Computed values

ordered In₀.₅Ga₀.₅As₀.₅P₀.₅ (space group Pmm2) was studied in DFT (PBE), where its bulk modulus B equals 59 GPa.

LiCrOS (space group P3m1) was studied in DFT (PBEsol) (remark: not the ground state), where its theoretical VBM–CBM gap equals 0.5 eV.

Within MACE-MPA-0 (machine-learned potential), Fe2Co2Pd (space group I4mm) (remark: doubtful: it relaxed to a cell whose proportions differ from the given one's by over 8%) is found to have a bulk modulus B of 177 GPa.

Within PET-OMAD-S (machine-learned potential), ordered Sn₀.₅Ge₀.₅C₇ (space group P4̄m2) (at 16 GPa) is found to have a V/N of 7 Å3/atom.

Within HSE03, Cs₃HBr₂ (space group P6̄m2) is found to have a theoretical VBM–CBM gap of 3.4 eV.

BaCo₂As₂ (space group I4/mmm) (+1.5% biaxial strain parallel to (001)) was studied in DFT (PBEsol), where its perpendicular strain ε⊥ along the (001) normal equals -2.002 %.

Within DFT (PBEsol), FeCoB2 (space group P21/m) is found to have a V/N of 8 Å3/atom.

ordered Ga₁.₅Al₀.₅O₃ (space group Cm) (uniaxial strain ε = +2.4% along [100]) was studied in HSE06@PBE, where its theoretical VBM–CBM gap equals 4.4 eV. As measured, Ga1.5Al0.5O3 (alloy, monoclinic beta, C2/m) has a band gap of 5.15 eV (film, XPS energy loss onset).

La₂FeScO₆ (space group P4/mmm) (at 20 GPa) was studied in DFT (PBEsol), where its unit-cell edge length a equals 3.818 Å, its c equals 7.533 Å, its ρ_calc equals 7.175 g cm⁻³, its ⟨dNN⟩ equals 2.022 Å, its shortest Fe–neighbor distance in the first coordination shell equals 1.798 Å and its longest center-to-vertex distance in the Fe coordination polyhedron equals 1.909 Å.

Within DFT (PBEsol), a free-standing 2D crystal of InBCO is found to have a theoretical Eg (direct) of 0.744 eV.

Pb₂CdAs₂ (space group Cmc2₁) (applied [100]–[001] shear of +3%) was studied in DFT (PBE), where its ⟨dNN⟩ equals 2.847 Å, its shortest Pb–neighbor distance in the first coordination shell equals 2.981 Å and its longest center-to-vertex distance in the Pb coordination polyhedron equals 3.233 Å.

antifluorite potassium selenide was studied in DFT (PBEsol) (remark: doubtful), where its harmonic mean of the directional hole effective masses equals 8.486 m0.

ordered CdSe₀.₅Te₀.₅ (space group P4̄m2) was studied in DFT (PBE), where its theoretical VBM–CBM gap equals 0.4 eV.

A free-standing 2D crystal of ordered Hf₀.₅Zr₀.₅BiI₀.₅Cl₀.₅ was studied in DFT (PBEsol), where its density of states within about 0.2 eV of the Fermi energy equals 0.517 states/eV per atom.

ordered MoS₀.₂₅Se₁.₇₅ (space group P3m1) was studied in PBE+D3(BJ), where its V/N equals 19 Å3/atom.

Ni2PbBi (space group Amm2) was studied in DFT (PBE), where its formation energy equals 0.1 eV/atom.

platinum dialuminide (space group Fm3̄m) (lattice fixed to that of PtIn₂) was studied in DFT (PBEsol), where its density of states within about 0.2 eV of the Fermi energy equals 0.453 states/eV per atom, its average Fermi velocity equals 9.300 10⁵ m/s, its shear modulus (VRH average) equals 30.94 GPa, its E_VRH equals 73.46 GPa, its stiffness matrix element C11 equals 73.66 GPa and its stiffness matrix element C12 equals 21.84 GPa.

Within PBE+D3(BJ), WSSe (space group P6̄m2) is found to have a harmonic mean of the directional hole effective masses of 0.703 m0.

Within DFT (PBE), strontium zirconate (space group Imma) (under biaxial strain of -2.4% in the (001) plane, other dimensions fixed) is found to have a ⟨dNN⟩ of 2.155 Å, a shortest Zr–neighbor distance in the first coordination shell of 2.070 Å and a longest center-to-vertex distance in the Zr coordination polyhedron of 2.082 Å.

Within DFT (PBEsol), BaFI (space group F4̄3m) is found to have a ρ_calc of 4.423 g cm⁻³, a ⟨dNN⟩ of 3.257 Å, a unit-cell edge length a of 7.521 Å and an average F-site bond length (4 nearest neighbors) of 3.257 Å. In the lab, BaFI (P4/nmm) shows a density of 5.45 g/cm³ (Eu-doped).

ReNbTe₄ (space group P6̄m2) (at 4 GPa) was studied in rev-vdW-DF2, where its density of states within about 0.2 eV of the Fermi energy equals 0.816 states/eV per atom.

Within DFT (PBE), ordered SrZr₀.₅Ti₀.₅O₃ (space group I4/m) (+0.75% biaxial strain parallel to (001)) is found to have a unit-cell edge length a of 5.730 Å, a c of 8.124 Å, a ρ_calc of 5.109 g cm⁻³, a ⟨dNN⟩ of 2.129 Å, a shortest Zr–neighbor distance in the first coordination shell of 2.090 Å and a longest center-to-vertex distance in the Zr coordination polyhedron of 2.109 Å.

AgCuBr2 (space group R3m) was studied in GFN1-xTB (tight binding), where its electron effective mass m* equals 0.51 m0.

Within PET-OMAD-S (machine-learned potential), NaCuTe (space group P4/nmm) is found to have a formation energy of -0.4 eV/atom.

chromium disilicide (space group P6₄22) was studied in PET-OMat-S+D3(BJ) (machine-learned potential), where its softest optical mode frequency at q = 0 (negative if unstable) equals 214.3 cm-1.

Within DFT (PBEsol), MgLuIn₃Tl₃ (space group P4̄m2) (+1% biaxial strain parallel to (001)) is found to have a perpendicular strain ε⊥ along the (001) normal of -1.690 %.

Within DFT (PBE), PNbS4 (space group I-4) (-2% biaxial strain in the (001) plane) is found to have a V/N of 27 Å3/atom.

In7PAs6 (space group R3) was studied in PBE0, where its theoretical VBM–CBM gap equals 1.2 eV.

Within GFN1-xTB (tight binding), Ga₅N₄As (space group R3m) is found to have a V/N of 15 Å3/atom.

Within PET-OMat-S (machine-learned potential), HfSnS3O (space group Cm) (+3.6% uniaxial strain along [010]) is found to have a V/N of 22 Å3/atom.

Zr₂HfO₆ (space group P3̄m1) (at 2.5 GPa) was studied in DFT (r2SCAN), where its electron effective mass m* equals 0.95 m0.

Within DFT (r2SCAN), ordered In₀.₇₅Ga₀.₂₅As (space group P4̄3m) (lattice fixed to that of In₃GaP₄) is found to have a theoretical Eg (direct) of 0.840 eV. Measurements on unstrained In0.75Ga0.25As (alloy, F-43m) find a band gap of 0.57 eV (12 K, band-to-band photoluminescence peak).